Calculated properties

Crystal	Symmetry	Case	Method	Remark	Mean atomic volume [Å³/atom]	measured
AlRe2Y2Sb	#38	-	PBEsol	-	20.5	-
Fe2SrP4O14	#2	(001) plane strained biaxially by +1.5%	MACE-MPA-0 (machine-learned potential)	not the ground state	13.1	unstrained Fe2SrP4O14 (P-1): volume = 12.15 Å³/atom (298 K, diffraction)
CuCo	#12	-	PBEsol	-	10.9	-
MgBaC2O6	#167	at 8 GPa	PBE	-	11.4	MgBaC2O6 (R32) at ambient pressure: volume = 12.21 Å³/atom (diffraction)
TaAlO4	#115	at 3 GPa	RPBE	-	10.1	TaAlO4 (C2/m) at ambient pressure: volume = 11.73 Å³/atom (diffraction)
NaFeF3	Cmcm	-	PBE	-	12.3	volume = 11.95 Å³/atom (300 K, diffraction)
TaNb2N3	P-6m2	+1% uniaxial strain along [11-20]	MACE-MPA-0 (machine-learned potential)	-	11.0	-
NbCrAs2Cl2	#10	-	PBEsol	-	19.0	-
tetragonal CsO2	I4/mmm	-	SCAN	-	22.8	volume = 24.55 Å³/atom (diffraction)
IrRuO4	#113	(110) plane strained biaxially by -3%	MACE-MPA-0 (machine-learned potential)	-	10.6	-
ordered Al0.5Ga0.5P	#115	(001) plane strained biaxially by -3%	PET-OMat-S (machine-learned potential)	-	20.2	-
CuAgAs2S2	#26	uniaxial [100] strain of -0.8%	PET-OMAD-S (machine-learned potential)	-	20.7	-